DFT results

We ran r2SCANh on Al3Pd2Sm [P6/mmm, hexagonal] and found that its Debye temperature θD is 398 K.
When In2BP3O12 [P63/m, hexagonal] is calculated with HSE06+D3, the computed electronic band gap is 6.2 eV.
We ran TASK on CaI2 [P-3m1, trigonal] (geometry: r2SCAN-rVV10) and found that its computed direct band gap is 5.74 eV.
We ran optB88-vdW on SrNa2GeS4 [R3c, rhombohedral] and found that its enthalpy of formation is -1.3 eV/atom.
When Eu [Im-3m, cubic] is calculated with DFT (PBEsol), the bulk modulus is 16 GPa. Measurements on Eu (bcc, Im-3m) find a bulk modulus of 8.3 GPa (300 K).
We ran optB86b-vdW on corundum-type Ta2Mg4O9 and found that its cell volume per atom is 11 A^3/atom. Experiment gives it a volume of 10.82 Å³/atom (diffraction).
We ran revPBE on In4Se3 [Pnnm, orthorhombic] and found that its lattice parameter a is 12.746 Å, its cell parameter along the b axis is 16.326 Å and its c is 4.189 Å. Experiment gives it a = 15.29, b = 12.307, c = 4.081 Å (orthorhombic layered, powder XRD, on the paper's own axes).
When orthorhombic perovskite ScNdO3 is calculated with DFT (PBE), the ion-clamped dielectric constant is 4.89.
We ran DFT (PBE) on α-IrLi2O3 and found that its computed electronic band gap is 0.2 eV. When it is measured, the band gap is 0.34 eV (optical conductivity onset).
We ran RPBE on half-Heusler NiYSb and found that its computed electronic band gap is 0.3 eV.
We ran PBE+D3 on cubic Laves phase V2Hf and found that its G (polycrystalline average) is 4.49 GPa, its isotropic Young's modulus is 13.3 GPa, its isotropic Poisson's ratio is 0.486, its elastic modulus C11 is 163 GPa, its elastic modulus C12 is 151 GPa and its elastic modulus C13 is 151 GPa. In the lab, it shows a Poisson's ratio of 0.37 (300 K, ultrasonic), a C11 of 128 GPa (Laves C15, 200 K) and a C12 of 102 GPa (Laves C15, 200 K).
We ran MS2 on SnAu2K2S4 [P-1, triclinic] and found that its enthalpy of formation is -0.7 eV/atom.
We ran DFT (PBEsol) on Tl3PS4 [Pnma, orthorhombic] and found that its computed electronic band gap is 1.8 eV. Measurements on it find a band gap of 2.2 eV (from P K emission and absorption edges, error 0.3 eV, X-ray emission and absorption).
When UB4 [P4/mbm, tetragonal] is calculated with PBE+D3 (remark: in its own antiferromagnetic order), the magnetization M is 0.0 Bohr magnetons per atom.
We ran rVV10 on W5Si3-type Cr5Si3 and found that its Cr spin moment is 0.00 Bohr magnetons and its Si spin moment is 0.00 Bohr magnetons.
We ran DFT (r2SCAN) on A15 V3Ga [Pm-3n] (remark: in its own antiferromagnetic order) and found that its magnetization M is 0.0 Bohr magnetons per atom.
We ran HSE06+D3 on TeCl4 [C2/c, monoclinic] and found that its enthalpy of formation is -0.7 eV/atom. When it is measured, the formation enthalpy is -326.4 kJ/mol (298 K).
When AuCu3-type Al3U is calculated with MS2, the enthalpy of formation is -0.1 eV/atom. In experiments on it, the formation enthalpy is -25.2 kcal/mol.
We ran PET-OMat (a learned potential that was trained on PBE), at its own relaxed structure and not DFT's on tetragonal Fe2B [I4/mcm] and found that its enthalpy of formation is -0.3 eV/atom. As measured, Fe2B (I4/mcm) has a formation enthalpy of -71.2 kJ/mol (tetragonal).
We ran r2SCAN0 on alpha-GaAgO2 [R-3m, rhombohedral] and found that its computed electronic band gap is 3.1 eV. As measured, GaAgO2 (R-3m) has a band gap of 2.5 eV (3-layer polytype, powder, diffuse reflectance).
We ran RPA on C15 Rh2Lu (at the r²SCAN equilibrium geometry) and found that its enthalpy of formation is -0.7 eV/atom.
When KSb5S8 [Pc, monoclinic] (geometry: r2SCAN-rVV10) is calculated with DD-r2SCANH with r2SCAN's spin-orbit coupling, the computed electronic band gap is 2.3 eV. In experiments on it, the optical gap is 1.82 eV (crystalline).
We ran OFR2 on GaPd2 [Pnma, orthorhombic] and found that its enthalpy of formation is -0.6 eV/atom. In the lab, it shows a formation enthalpy of -193.2 kJ/mol, or -0.6675 eV/atom (powder, direct synthesis calorimetry).
When hexagonal CrH [P63/mmc, hexagonal] is calculated with rev-vdW-DF2, the bulk modulus is 256 GPa. When it is measured, the bulk modulus is 248 GPa (298 K, DAC XRD compression).
We ran r2SCAN+D4 on Cu4O3 [I41/amd, tetragonal] (remark: in its own antiferromagnetic order) and found that its magnetization M is 0.0 Bohr magnetons per atom.
We ran PBE+D3 on K6Yb3P5S20 [C2/c] and found that its magnetization M is 0.1 Bohr magnetons per atom.
When Ni2SiO4 [Fd-3m, cubic] is calculated with r2SCAN0, the elastic modulus C33 is 400 GPa, the elastic modulus C44 is 119 GPa and the elastic modulus C66 is 119 GPa. Measurements on Ni2SiO4 (Fd-3m) find a C44 of 106 GPa (single crystal, 293 K, Brillouin spectroscopy).
We ran HSE06+D3 on Li [Im-3m] (remark: from a calculation that gave no moduli) and found that its elastic modulus C11 is 15.2 GPa, its elastic modulus C12 is 15.6 GPa, its elastic modulus C13 is 15.6 GPa, its elastic modulus C33 is 15.2 GPa, its elastic modulus C44 is 10.7 GPa and its elastic modulus C66 is 10.7 GPa. Experiment gives it a C11 of 13.5 GPa (cubic, single crystal, 298 K, adiabatic), a C12 of 11.44 GPa (bcc, single crystal, 298 K) and a C44 of 9.6 GPa (single crystal).
When PrB6 [Pm-3m] is calculated with optB88-vdW, the lattice parameter a is 4.144 Å. When PrB6 (Pm-3m) is measured, a = 4.13 Å (cubic, X-ray diffraction).
We ran r2SCAN+rVV10 on zabuyelite (Li2CO3) and found that its εs is 5. Experiment gives it a static permittivity of 4.9 (291 K, at 0.2 MHz).
We ran DFT (PBEsol) on orthorhombic Ni2Si and found that its bulk modulus is 219 GPa. Experiment gives Ni2Si (Pnma) a bulk modulus of 147 GPa (orthorhombic Pbnm, x-ray diffraction).
When Eu2ZnGe2OS6 [P-421m] is calculated with r2SCANh, the enthalpy of formation is -1.5 eV/atom.